First-principles data

trigonal Nb3TeI7 [P3m1, #156] was studied in HSE06+D3, where its calculated least direct gap equals 1.12 eV, its density equals 6.56 g/cm³ and its energy above competing phases equals -34 meV/atom.
Within r2SCAN+rVV10, wurtz-stannite GaCd2AgSe4 [Pmn21, #31] is found to have a calculated band gap of 1.0 eV. In experiments on it, the band gap is 1.7 eV (293 K, optical absorption edge).
Within r2SCAN, rhombohedral Bi2Ca2Se2S3 [R-3m, #166] is found to have a density of 5.18 g/cm³ and an energy above competing phases of 14 meV/atom.
Within r2SCAN, Mg3Sb2 [P-4m2] is found to have a calculated least direct gap of 1.44 eV.
orthorhombic NiZrSb [Pnma, #62] was studied in r2SCAN, where its net moment equals 0.0 μB per atom.
tetragonal ZrPbF8 [I-4m2, #119] was studied in r2SCAN+rVV10 (remark: the crystal is unstable), where its energy to give off F2 equals 1.99 eV per molecule.
orthorhombic FeNdSrO4 [Cmcm, #63] was studied in r2SCAN+U, where its energy of formation equals -2.9 eV per atom.
trigonal NaHSe [P3112, #151] was studied in r2SCAN, where its volume equals 22 Å³ per atom.
Within r2SCAN, tetragonal BiAuY2 [I4/mmm, #139] is found to have a volume of 26 Å³ per atom.
Within r2SCAN, rhombohedral SiAs [R3m, #160] is found to have a density of 3.58 g/cm³, an energy above competing phases of 16 meV/atom and a cohesive energy of 3.88 eV/atom. Measurements on SiAs (C2/m) find a density of 3.76 g/cm³.
FeRhF8 [C2/m] was studied in r2SCAN+U, where its calculated band gap equals 0.1 eV.
Within r2SCAN, Li4SmPb2 [Imma] (remark: 4f moments left out) is found to have a net moment of 0.0 μB per atom.